Simulation summary

We ran PBEsol on S (Pm-3m) and found that its electronic density of states near the Fermi level (within about 0.2 eV) is 0.445 states/eV per atom and its average vF is 15.06 10⁵ m/s.
We ran r2SCAN on Cd3 S1 Se2 Te1 Zn1 (Pm) and found that its calculated band gap is 0.86 eV.
When a (001)-oriented slab of Si2 W1 (about 12 Å thick, with germanium in place of the outermost silicon) is calculated with PBE, the electronic density of states near the Fermi level (within about 0.2 eV) is 0.660 states/eV per atom.
We ran r2SCAN on Ta incorporated on the Zr sublattice (TaZr) in Al3 Zr1 (C2/m) (1/8 substitution) and found that its electronic density of states near the Fermi level (within about 0.4 eV) is 0.258 states/eV per atom.
When a neutral vacancy on the Sn sublattice (VSn) in half-Heusler TiPtSn (F-43m) (24-atom cell, chemical potentials of the pure elements) is calculated with MACE-MPA-0+D3(BJ) (machine-learned potential), the defect formation enthalpy ΔHf is 4.02 eV.
When the (110) surface of RbCl (Pm-3m) (13.7 Å film) is calculated with PBEsol, the electron affinity χ is 1.16 eV. In the lab, RbCl (Fm-3m) shows an electron affinity of 0.5 eV (film, photoelectric yield with synchrotron radiation).
When the WC-type NbN(11-20) surface (P-6m2) (t_film = 5.9 Å) is calculated with PBE, the electronic density of states near the Fermi level (within about 0.2 eV) is 0.616 states/eV per atom.
When ordered LaMg0.25Zn0.75 (Im-3m) is calculated with PET-MAD-S 1.6 (machine-learned potential), the mean atomic volume is 27.5 Å³/atom.
We ran PBE on the (100) surface of RuIrCo (Imm2) (6.7 Å film) and found that its average nearest-neighbor distance is 2.531 angstrom, its z_max − z_min of the slab's atomic positions is 5.115 angstrom and its minimum distance between any two atoms is 2.507 angstrom.
We ran PBEsol on the C5 Hf1 Ta4(100) surface (C2/m) (t_film = 13.7 Å) and found that its workfunction is 4.46 eV.
When the Ge1 Si2(11-20) surface (P3m1) (H-capped slab of thickness 3.9 Å) is calculated with HSE06, the calculated band gap is 2.85 eV.
We ran MS2 on Mn substituting for Cd in zinc-blende CdSe (F-43m) (25% Mn) and found that its net μ_spin per cell is 5 Bohr magnetons and its maximum spin magnetic moment on a single atom is 4.233 Bohr magnetons.
We ran PBEsol on the B2 MnRh(110) surface (t_film = 8.5 Å) and found that its surface energy per unit area is 2.23 J/m^2.
We ran HSE06@PBE on Ge1 O6 Si2 (C222) and found that its calculated band gap is 6.57 eV.
When the (100) surface of Te5Se (C2) (17.6 Å film) is calculated with PBEsol, the electron affinity χ is 4.54 eV.
We ran LDA on AlIn3 (I4/mmm) and found that its mean atomic volume is 22.9 Å³/atom.
We ran LDA on LiAgTa2Te6 (C2/m) and found that its calculated band gap is 0.00 eV.
When a neutral H interstitial (H_i) in Br1 K1 (Pm-3m) (supercell size: 32 atoms) is calculated with r2SCAN, the net μ_spin per cell is 1 Bohr magnetons and the maximum spin magnetic moment on a single atom is 0.312 Bohr magnetons.
When S incorporated on the As sublattice (SAs) in pyrite-type PtAs2 (1/16 substitution) is calculated with r2SCAN, the lattice parameter along the a axis is 6.011 angstrom, the doped-site bond distance d_avg, averaged over the 4 nearest neighbours is 2.478 angstrom and the ΔV/V (per-atom volumes) is 0.117 %.
We ran MACE-MPA-0 (machine-learned potential) on O substituting for N in rock-salt ZrN (Fm-3m) (1 in 16) and found that its substitution energy is -1.61 eV.
When Cu incorporated on the Si sublattice (CuSi) (next to 1 Ni, 5 Pt and 2 Si) in Ni1 Pt3 Si4 (P2_1/m) (6.25% Cu doping) is calculated with r2SCAN, the electronic density of states near the Fermi level (within about 0.4 eV) is 0.230 states/eV per atom.
We ran LDA on the Nb1 Sn2(010) surface (Fddd) (t_film = 9.9 Å) (remark: doubtful: it includes the strain energy of another functional's geometry) and found that its surface energy per unit area is 1.40 J/m^2.
We ran PBEsol on the Mn1 Zn1(110) surface (Pm-3m) (t_film = 8.3 Å) and found that its surface energy per unit area is 1.86 J/m^2.
When the ordered Ta0.5Nb0.5N(11-20) surface (P-6m2) (t_film = 8.9 Å) is calculated with PBEsol, the average nearest-neighbor distance is 2.102 angstrom, the z_max − z_min of the slab's atomic positions is 7.341 angstrom and the minimum distance between any two atoms is 2.003 angstrom.